First-principles data

Sr2CrMoO6 (Fm-3m) by LDA+U (remark: doubtful) => calculated VBM–CBM gap 0.00 eV
Ga2NBr (R3m), at 1 GPa by GGA-PBEsol => cell volume per atom 18.7 Å³/atom
Al2AsSb (R3m), (11-20) biaxial strain, ε = +2% by r2SCAN+rVV10 => energy relative to the unstrained structure 8.609 meV per atom, avg. in-plane stress (+ = tension) 2.647 GPa
Te (C2/m) by GGA-PBEsol => minimum Te–neighbor distance d_min 3.099 Å
intermetallic Co2Ag2Al3 (Cm) by GGA-PBE => average DOS within approximately ±0.2 eV of the Fermi level 0.497 states/eV per atom
B20 CoSi (P213), (001) biaxial strain, ε = -0.5% by PET-OMat-S (machine-learned potential) (remark: without LO-TO splitting) => top zone-centre optical mode 433 cm⁻¹ [measured: unstrained CoSi (B20 cubic, P213): highest zone-centre phonon 423.4 cm⁻¹ (single crystal, 40 K, inelastic neutron scattering)]
In3GaSe4 (Cm), +1.2% uniaxial strain along [010] by PBE+D3(BJ) => calculated VBM–CBM gap 0.24 eV
Al2PAs (P3m1), (0001) biaxial strain, ε∥ = +1.5%, ε⊥ = 0 by BLYP => calculated VBM–CBM gap 1.69 eV
Fe3NiB4 (iron nickel boride) (Pmn21) by GGA-PBEsol => formation enthalpy -0.43 eV/atom
Al7Ge2Si7 (P3m1), using the Sn7Ge2Si7 cell parameters by r²SCAN => avg. NN distance rNN 2.499 Å, avg. NN distance at the Al site (4 neighbors) 2.687 Å
intermetallic IrCo2Ni (P3m1) by MACE-MPA-0 (machine-learned potential) => cell volume per atom 12.1 Å³/atom
MgFeSe2 (magnesium iron selenide) (Cm) by PET-OMat-S (machine-learned potential) => formation enthalpy -0.58 eV/atom
defect pyrochlore CsW2O6, (001) biaxial strain, ε = +1% by PET-OMat-S (machine-learned potential) => energy relative to the unstrained structure 2.288 meV per atom, avg. in-plane stress (+ = tension) 2.229 GPa
LiBeP (lithium beryllium phosphide) (P4/nmm), (001) biaxial strain, ε∥ = +1.5%, ε⊥ = 0 by GW (G0W0 from LDA) => calculated VBM–CBM gap 2.05 eV
NbMoCSi (R3m), -3.6% biaxial strain in the (11-20) plane by MS2 => calculated VBM–CBM gap 0.00 eV
ScGe2SbTe5 (P3m1), (0001) biaxial strain, ε = -2.4% by B3LYP (remark: doubtful: the step to a band edge, which was taken from another method's bands, may not hold here) => calculated direct gap Eg,dir 1.145 eV